DFT results

K4Na2AsBi in P-6m2; r2SCAN+rVV10; average volume per atom: 35.2 A^3/atom
orthorhombic AuAgIn3Sn in Pmm2, external pressure of 3 GPa; HISS; average volume per atom: 23.1 A^3/atom
orthorhombic Zr2CoSi2 in Immm; PBEsol; average volume per atom: 15.5 A^3/atom
cubic NaRbTe in F-43m; PET-OMAD-S (machine-learned potential); average volume per atom: 41.9 A^3/atom
SnB2O3F2 in P31m; rVV10; average volume per atom: 10.6 A^3/atom
hexagonal GaBNAs in P-6m2, under biaxial strain of +0.5% in the (0001) plane; PET-OMAD-S+D3(BJ) (machine-learned potential); average volume per atom: 15.2 A^3/atom
Zn6In2N in Fm-3m; HSE06; average volume per atom: 16.2 A^3/atom
trigonal TaSi4C5 in P3m1; PBEsol; average volume per atom: 11.1 A^3/atom
trigonal V2Ni in P-3m1; PET-OMat-S (machine-learned potential); average volume per atom: 12.5 A^3/atom
Sc2HfGa5 in I4mm; PBEsol; average volume per atom: 17.5 A^3/atom
cubic vanadium metal (V) in Fd-3m; PET-MAD-S 1.6 (machine-learned potential); average volume per atom: 13.8 A^3/atom [observed: V (Im-3m): volume 13.88 Å³/atom (diffraction)]
tetragonal SrCr2C2 in I4/mmm, under biaxial strain of +1% in the (001) plane; PET-OMat-S (machine-learned potential); average volume per atom: 14.4 A^3/atom
1T-HfSe2 in P-3m1, at 1.5 GPa; rev-vdW-DF2; average volume per atom: 24.0 A^3/atom
rhombohedral TlCd2BO3BrCl in R3; MACE-MPA-0 (machine-learned potential); average volume per atom: 26.9 A^3/atom
Cs2Na2OIBr in I4mm; HSE06; average volume per atom: 33.5 A^3/atom
monoclinic Ca2ReNi2 in C2/m; PET-OMat-S (machine-learned potential); average volume per atom: 19.3 A^3/atom
Ti2AuH2 in I4/mmm; r2SCAN+rVV10; average volume per atom: 10.8 A^3/atom
B2NP in I-42d, +1% uniaxial strain along [100]; vdW-DF-cx; average volume per atom: 8.7 A^3/atom
SrAuO2 in P4/mmm; PET-OMAD-S (machine-learned potential); average volume per atom: 14.8 A^3/atom
tetragonal Ti2MoPd in P4/mmm; EAM (force field); average volume per atom: 16.7 A^3/atom
AgCuCdSiTe4 in I-4, +2% biaxial strain in the (110) plane; r2SCAN+SOC; average volume per atom: 30.4 A^3/atom
rhombohedral Cs2Na2HgAs2 in R-3m; HSE06; average volume per atom: 39.0 A^3/atom
InBSb2 in P-4m2, +1% uniaxial strain along [100]; r2SCAN; average volume per atom: 25.9 A^3/atom
tetragonal ZrNiSi in P4/nmm; rMS-RPBEl; average volume per atom: 15.1 A^3/atom
rhombohedral InAl4PAs4 in R3m, +1.5% [0001] uniaxial strain; r2SCAN; average volume per atom: 23.6 A^3/atom
hexagonal Al3NP2 in P6_3mc, external pressure of 5 GPa; BLYP; average volume per atom: 17.2 A^3/atom
rhombohedral GeSiC2 in R3m; r2SCAN; average volume per atom: 11.6 A^3/atom
Ba3GeO in Pm-3m; vdW-DF3-opt1; average volume per atom: 29.9 A^3/atom
trigonal Sn3S2Te in P-3m1; PET-MAD-S 1.6 (machine-learned potential); average volume per atom: 27.2 A^3/atom
triclinic HfScAu8Zn2 in P-1; HSE06; average volume per atom: 17.6 A^3/atom
cubic aluminium orthovanadate (AlVO4) in F-43m, external pressure of 4.5 GPa; r2SCAN; average volume per atom: 20.2 A^3/atom
ThCr2Si2-type SrRh2As2; MS2; average volume per atom: 19.5 A^3/atom